Calculated properties

compound	space group	functional	result	experiment
ordered Cd0.8Hg0.2Se	I-4, no. 82	HSE06	calculated direct gap E_g,dir 1.142 eV; orientationally averaged effective hole mass (harmonic average) 0.221 m0	-
trirutile NiTa2O6	-	LDA+U	largest on-site spin moment 1.774 μB	ordered moment 1.6 μB (for Ni, 1.5 K, neutron powder diffraction)